| formula | symmetry | functional | atomic volume [Å3/atom] | measured |
|---|---|---|---|---|
| Eu₄MgC₃P₂ | I4̄m2 | r2SCAN | 20.5 | - |
| Nb₆AsSeS₆ | Pm | r2SCAN | 18.3 | - |
| Sr₃GeO₅ | R3m | r²SCAN+rVV10 | 15.2 | - |
| GaAlN2 | I-42d | r2SCAN | 10.9 | - |
| CaHgSe₂ | Pnnm | r2SCAN | 28.0 | - |
| Nb₃IrB₄ | Pmmm | LDA | 10.6 | - |
| NiPd₂Al₂Si | P2₁2₁2₁ | r2SCAN | 13.4 | - |
| HfZr₂TiC₂N₂ | Cmmm | PBEsol | 11.5 | - |
| Ca₂PbF₆ | P3̄m1 | r²SCAN+rVV10 | 14.5 | - |
| YRh₃O₆ | P2₁2₁2₁ | r2SCAN | 11.2 | - |
| AlAsO₄ (aluminum arsenate) | R3̄ | r²SCAN+rVV10 | 11.1 | AlAsO4 (P3121): volume = 13.63 Å³/atom (293 K, diffraction) |
| In₁₁Si₁₂AsSe₃₆ | P321 | HSE06+D3 | 23.5 | - |
| EuAg₁₅CdIn₁₅Se₁₆S₁₆ | P1 | r²SCAN+rVV10 | 26.1 | - |
| Y₂AuIn | Fm3̄m | r2SCAN | 25.0 | - |
| Mg2Sc2O5 | Pbam | r2SCAN | 10.4 | - |
| BaCu₂Se₂ | I4/mmm | r2SCAN | 21.5 | volume = 21.52 Å³/atom (diffraction) |